Computed values

Compound; Symmetry; Case; Functional; Remark; Result; measured
Zr-Mo-Re-Tc compound Zr4Mo3Re3Tc2; No. 187; -; DFT-PBEsol; -; "density 11.28 g/cm³; energy above competing phases 26 meV/atom; states at Fermi level 1.07 per eV per atom"; -
Ti3Si; P63/mmc; -; DFT-r2SCAN; -; Fermi velocity 2.36 10⁵ m/s; -
Ti6Ge2N9; P-3m1; -; DFT-r2SCAN; -; energy of formation -1.40 eV/atom; -
niobium silicide Nb5Si3; No. 140; (102) slab; DFT-r2SCAN; -; surface energy 2.55 J/m2; -
Cd3Si6As8; No. 212; (111) slab; r2SCAN+rVV10; may be polar; surface energy 0.79 J/m2; -
Mg2Sb2Te5; No. 164; -; DFT-r2SCAN; -; bulk modulus 26 GPa; -
alpha-Pb3V2O8; -; -; r2SCAN+U; -; energy of formation -2.01 eV/atom; Pb3V2O8 (P21/c): formation enthalpy = -2374 kJ/mol (298 K)
strontium scandium sulfide SrSc2S4; No. 62; -; DFT-HSE06; -; volume 21.6 Å³/atom; volume = 21.44 Å³/atom (diffraction)